[GFN1-xTB (tight binding)] Ga2AlP2As (P3m1, No. 156): frequency of the lowest Γ-point optical mode (negative values denote imaginary frequencies) = 56.71 cm⁻¹
[r2SCAN] LaPdHgGa2 (I-4m2, No. 119) (remark: without LO-TO splitting): maximum zone-center phonon frequency (no LO-TO splitting) = 218 cm⁻¹
[LDA] Nb2Mn3Sn (R-3m), on the lattice of Nb2Mn3Ge: magnetization M = 0.5 Bohr magnetons per atom
[LDA] potassium tantalum oxide (Cmmm, No. 65) (remark: doubtful: it includes the strain energy of another functional's geometry): ΔH_f = -3.0 eV atom⁻¹; vs measured: KTaO3 (perovskite, Pm-3m): formation enthalpy = -1408 kJ/mol (powder, calorimetry)
[r2SCAN] FrTl2NbSe2S2 (Fmm2, No. 42): directional harmonic mean hole mass ⟨1/m_h*⟩⁻¹ = 0.601 m0, maximum phonon frequency at Γ (simulation cell) = 435.7 cm⁻¹, enthalpy of mixing ΔH_mix from the I-42m end members FrTl2NbS4 and FrTl2NbSe4 = -13.65 meV/atom
[r2SCANh] LuAP (P21/m, No. 11): computed minimum direct band gap = 5.689 eV
[r2SCAN+D3(BJ)-ATM] Hf2Pt2GeSn (R3m, No. 160): frequency of the lowest Γ-point optical mode (negative values denote imaginary frequencies) = 76.29 cm⁻¹, ε_∞ (isotropic average) = 15.11, static refractive index n(0) averaged over directions = 3.888
[PBEsol] RbH2SeI (Pmma): directional harmonic mean hole mass ⟨1/m_h*⟩⁻¹ = 0.890 m0, Voigt–Reuss–Hill shear modulus = 3.15 GPa, Young's modulus (Voigt–Reuss–Hill average) = 8.16 GPa, Poisson's ratio from the Hill-averaged bulk and shear moduli = 0.293, v_L (polycrystal) = 1.867 km/s, speed of sound (shear waves, polycrystal) = 1.010 km/s
[r2SCAN] InAl6Sb7 (R3m, No. 160): computed minimum direct band gap = 1.230 eV
[PBEsol+D3(BJ)] BaAgGe (P4/nmm, No. 129) (remark: doubtful: it includes the strain energy of another functional's geometry): ΔH_f = -0.4 eV atom⁻¹
[r2SCAN50] half-Heusler NbIrGe (F-43m), -3% uniaxial strain along [111]: computed minimum direct band gap = 4.304 eV
[LDA] NbNiCuAl (F-43m, No. 216): bulk elastic modulus = 198 GPa
[PBEsol] GaAl3SbAs3 (R3m, No. 160), under uniaxial strain of -1.2% in the [1-100] direction (remark: without LO-TO splitting): maximum zone-center phonon frequency (no LO-TO splitting) = 362 cm⁻¹
[LDA] Na2Li2ZrO4 (C2/m) (remark: doubtful): directional harmonic mean hole mass ⟨1/m_h*⟩⁻¹ = 1.367 m0
[r2SCAN] scandium dioxide (C2/m, No. 12), under uniaxial strain of +1.5% in the [100] direction (remark: without LO-TO splitting): maximum zone-center phonon frequency (no LO-TO splitting) = 956 cm⁻¹
[PBEsol] Ge5SiN8 (F-43m, No. 216): CBM effective mass = 0.37 m0
[PET-MAD-S 1.6 (machine-learned potential)] Y4AsSbBi2 (P2/m, No. 10): ΔH_f = -1.4 eV atom⁻¹
[revPBE0] Tl2NaInF6 (I4/m): computed VBM–CBM gap = 6.4 eV
[LDA] Fe4CoNi (P2/m, No. 10): electronic DOS in a window of about ±0.4 eV centered on the Fermi energy = 1.196 states/eV per atom, spin polarization around the Fermi energy = -41.91 %, maximum local spin moment = 2.475 μB
[r2SCAN] TiNbP2 (R3m, No. 160): electronic DOS in a window of about ±0.2 eV centered on the Fermi energy = 0.623 states/eV per atom, mean Fermi speed = 3.625 10⁵ m/s, Drude plasma energy ħω_p averaged over directions = 3.862 eV, in-plane Drude plasma frequency = 3.696 eV, c-axis Drude plasma frequency = 4.175 eV, ρ × λ (directional average) = 12.86 10⁻¹⁶ Ω m²
[r2SCAN] Cs2H2SSe (Pm), on the lattice of Rb2H2SSe: ε_∞ (isotropic average) = 3.060, static refractive index n(0) averaged over directions = 1.749
[BEEF-vdW] MgSn2Se2Te (P3m1, No. 156): atomic volume = 29 Å³ per atom
[PBEsol] TiAgAl2 (P4/mmm, No. 123): bulk elastic modulus = 118 GPa
[HSE06] Ba2SSe (R-3m), -0.8% uniaxial strain along [0001]: a = 4.617 angstrom, lattice parameter c = 22.41 angstrom, ρ_calc = 4.644 g/cm3, nearest-neighbor distance averaged over all atoms = 3.238 angstrom, shortest Ba–neighbor distance in the first coordination shell = 3.220 angstrom, longest Ba bond length in the first coordination shell = 3.290 angstrom